{"formula": "lutetium pyrogermanate", "sg": "C2/m", "case": "neutral missing Ge atom, 33-atom supercell, elemental reference states", "xc": "r2SCAN+rVV10", "formation enthalpy [eV]": 12.22}
{"formula": "BaMgS2", "sg": "Pnma", "case": "(100) surface, 7.1 Å film", "xc": "r2SCAN", "VBM depth below vacuum [eV]": 5.23}
{"formula": "RbNbCl6", "sg": "R-3", "xc": "LDA", "V/N [A^3/atom]": 24.1}
{"formula": "Co4Ni2Cu", "sg": "P3m1", "xc": "LDA", "DOS near EF (about ±0.4 eV) [states/eV per atom]": 1.130, "spin polarization near the Fermi level [%]": -43.78, "largest atomic spin magnetic moment [Bohr magnetons]": 1.570}
{"formula": "AlBiTaNbO8", "sg": "P2", "xc": "mBJ", "strong-absorption onset (α = 10 μm⁻¹) [eV]": 3.600, "reflectance R at λ = 589 nm [%]": 15.38, "refractive index at a wavelength of 589 nm": 2.290, "optical extinction coefficient at a wavelength of 589 nm": 0.000, "refractive index at a wavelength of 193 nm": 2.419, "optical extinction coefficient at a wavelength of 193 nm": 1.130}
{"formula": "Nb2Mn3Pt", "sg": "R-3m", "xc": "HSE06", "DOS near EF (about ±0.4 eV) [states/eV per atom]": 0.635}
{"formula": "Hf3Zr2Ge3", "sg": "P63/mcm", "case": "In substituting for Ge, 1 in 12", "xc": "r2SCAN+SOC", "DOS near EF (about ±0.4 eV) [states/eV per atom]": 0.486}
{"formula": "Y8BTe4S3", "sg": "R-3m", "xc": "HSE12s", "DOS near EF (about ±0.4 eV) [states/eV per atom]": 0.280}
{"formula": "Heusler MnCo2Si", "sg": "Fm-3m", "xc": "SCAN+rVV10", "DOS near EF (about ±0.4 eV) [states/eV per atom]": 0.303, "spin polarization near the Fermi level [%]": 90.56, "largest atomic spin magnetic moment [Bohr magnetons]": 3.132, "expt.": "ordered moment = 3.57 μB (Heusler, for Mn)"}
{"formula": "CdNiF4", "case": "(010) slab, thickness ≈ 10 Å, indexed as {110} in the underlying tetragonal cell, Cl substituted for the outermost F", "xc": "r2SCAN", "largest atomic spin magnetic moment [Bohr magnetons]": 1.757}
{"formula": "SnGe2STe2", "sg": "P3m1", "case": "Pb substituting for Ge (next to 3 S and 3 Te), sublattice concentration 1/8", "xc": "PBEsol", "substitution energy [eV]": -0.38}
{"formula": "SrSnTeO6", "sg": "P312", "xc": "MACE-MPA-0+D3(BJ) (machine-learned potential)", "lowest Γ-point phonon frequency excluding acoustic modes (imaginary reported as negative) [1/cm]": 122.6}
{"formula": "Ba4HfSn2RuO12", "sg": "R-3m", "xc": "r2SCAN", "hole effective mass mh* harmonically averaged over directions [m0]": 4.505, "largest atomic spin magnetic moment [Bohr magnetons]": 1.480, "enthalpy of mixing ΔH_mix from the R-3m end members Ba4HfRu3O12 and Ba4HfSn3O12 [meV atom⁻¹]": -4.556}
{"formula": "Ti8Ta", "sg": "I4/mmm", "xc": "PBEsol", "bulk modulus B [GPa]": 124}
{"formula": "Ti6CuGa2", "sg": "P-62m", "case": "neutral missing Ti atom (13-fold site), supercell size: 27 atoms", "xc": "r2SCAN+D3(BJ)-ATM", "DOS near EF (about ±0.4 eV) [states/eV per atom]": 1.011}
{"formula": "TaMo3W2Al2", "sg": "I4mm", "xc": "OFR2", "DOS near EF (about ±0.4 eV) [states/eV per atom]": 0.906, "enthalpy of mixing ΔH_mix from the P4/mmm end members Ta2WAl and Mo2WAl [meV atom⁻¹]": 24.62}
{"formula": "TaIr5", "sg": "Cmmm", "case": "(010) surface, 17.4 Å film", "xc": "vdW-DF2", "DOS near EF (about ±0.2 eV) [states/eV per atom]": 0.913}
{"formula": "copper(I) tetracyanoborate", "sg": "P-43m", "case": "Se substituting for N, dopant: Se, 25%", "xc": "HLE17", "total spin moment ms of the cell [Bohr magnetons]": 0.999, "largest atomic spin magnetic moment [Bohr magnetons]": 0.573}
{"formula": "Co2Se3", "case": "(0001) film, about 10 Å thick, with Cr for the outermost Co", "xc": "PBEsol+SOC", "net spin moment [μ_B/atom]": 0.27}
{"formula": "TiCoSn", "sg": "P63/mmc", "xc": "r2SCAN+rVV10", "V/N [A^3/atom]": 15.2, "expt.": "TiCoSn (F-43m): volume = 17.97 Å³/atom (diffraction)"}
{"formula": "YAu2Al4Si", "sg": "P4/nmm", "case": "neutral Au on the Si site, supercell size: 32 atoms", "xc": "PBEsol", "DOS near EF (about ±0.4 eV) [states/eV per atom]": 0.265}
{"formula": "Ti3CrMn4", "sg": "P4/mmm", "xc": "PBEsol", "remark": "doubtful: the average over energy may be far from the value at the Fermi level itself, and can even change the other way", "DOS near EF (about ±0.4 eV) [states/eV per atom]": 0.878}
{"formula": "LiBa2RuO6", "sg": "Fm-3m", "case": "(110) surface, 11.3 Å film", "xc": "optB88-vdW", "workfunction [eV]": 4.78}
{"formula": "CrPd4", "sg": "I4/m", "xc": "vdW-DF2", "remark": "not the ground state", "net spin moment [μ_B/atom]": 0.70}